Calculations on the (11-20) surface of TlSbTeO6 (P312) (10.6 Å film) with HISS yield a calculated band gap of 3.9 eV. Calculations on a slab model of the (010) surface of CaMg5Sn6 (approximately 14 Å in thickness, {110}-oriented in the parent tetragonal frame, silver in place of the outermost magnesium) with DFT-PBEsol yield a calculated band gap of 0.0 eV. Calculations on Ag2GeS3 (Cc) with r²SCAN+D3(BJ)-ATM yield a calculated band gap of 0.9 eV. Measurements on Ag2GeS3 (Cmc21) find a band gap of 1.98 eV (optical absorption edge). Calculations on a 2D sheet of NbTeSeI2 (C2/m) (1-layer-thick film) with TASK yield a calculated band gap of 1.6 eV. Calculations on the (11-20) surface of Hg2ZnSe3 (P3m1) (10.5 Å film) with TASK yield a calculated band gap of 1.4 eV. Calculations on dimolybdenum phosphide (Mo2P) (I4/mcm) with DFT-HSE06 yield a calculated band gap of 0.0 eV. With DFT-HSE06, we obtain for RuIrO4 (I41md) a calculated band gap of 0.0 eV. Calculations on the (10-10) surface of Pd2NiAu (R-3m) (7.9 Å film) with HISS yield a calculated band gap of 0.0 eV. With DFT-HSE06, we obtain for CoPt2 (I4/mmm) a calculated band gap of 0.0 eV. Calculations on calcium molybdenum oxide (CaMoO4) (P2/c) with DFT-HSE06 yield a calculated band gap of 4.4 eV. As measured, CaMoO4 (tetragonal scheelite, I41/a) has a band gap of 4.5 eV (single crystal, optical absorption). With HISS, we obtain for the (11-20) Mg6Pd2Zn surface (P-3m1) (4.6 Å thin film) a calculated band gap of 0.0 eV. Calculations on the (11-20) ordered Sn0.2Ge0.8S0.2Se0.8 surface (R3m) (5.9 Å thin film) with DFT-HSE06 yield a calculated band gap of 1.3 eV. Calculations on ZrTaW4 (P6_3mc) with DFT-HSE06 yield a calculated band gap of 0.0 eV. With DFT-HSE06, we obtain for a slab model of the (110) surface of MnFe3PtPd (thickness t ≈ 8 Å (ordered-cell indices), Ni substitution at the outermost Mn sites) a calculated band gap of 0.0 eV. Calculations on the (11-20) surface of YLuO3 (R3c) (11.4 Å film) with HSEsol yield a calculated band gap of 4.6 eV. With HSEsol, we obtain for a 2D sheet of Hf3S3Se2Te (R3) (1-layer-thick film) a calculated band gap of 1.1 eV. Calculations on a slab model of the (0001) surface of Ni2Sn3 (around 12 Å in thickness) with DFT-r2SCAN yield a calculated band gap of 0.0 eV. With DFT-HSE06, we obtain for Cd2HgTe3 (Cmc21) a calculated band gap of 1.0 eV. Calculations on UNi3Pt2 (Imm2) with DFT-HSE06 yield a calculated band gap of 0.0 eV. With DFT-HSE06, we obtain for In2PSb (I-42d) a calculated band gap of 0.7 eV. With DFT-HSE06, we obtain for the (101) Ni5Cu surface (P4/mmm) (4.8 Å thin film) a calculated band gap of 0.0 eV. With HSE06+D3, we obtain for a 2D sheet of ordered SnS0.5Se1.5 (P-1) (2-layer) a calculated band gap of 1.5 eV. Calculations on the (10-10) surface of ScV2B6 (P6/mmm) (9.1 Å film) with MVS yield a calculated band gap of 0.0 eV. With PBEsol+SOC, we obtain for KPrTe4 (P4/nbm) a calculated band gap of 0.0 eV. Calculations on the (010) surface of Rh2CoCu2Al5 (Amm2) (4.2 Å film) with DFT-HSE06 yield a calculated band gap of 0.0 eV. With DFT-r2SCAN, we obtain for the (0001) surface of MgPd3Au3 (P63/m) (9.3 Å film) a calculated band gap of 0.0 eV. Calculations on the (110) surface of HfCoNiIn (F-43m) (8.7 Å film) with DFT-HSE06 yield a calculated band gap of 0.0 eV. Calculations on RuCo2CuAl4 (I4/mmm) with HSE03 yield a calculated band gap of 0.0 eV. Calculations on the (100) InGaWO6 surface (P-42_1m) (9.4 Å thin film) with HISS+SOC yield a calculated band gap of 3.9 eV. Calculations on the (11-20) ordered Mg0.5Zn0.5S surface (P3m1) (3.9 Å thin film) with HSE12 yield a calculated band gap of 4.8 eV. Calculations on the (101) ordered SrMg0.8Zn0.2 surface (P4/mmm) (4.0 Å thin film) with DFT-PBEsol yield a calculated band gap of 0.0 eV. With HSE03, we obtain for Sc5RuPd4 (P4/mmm) a calculated band gap of 0.0 eV.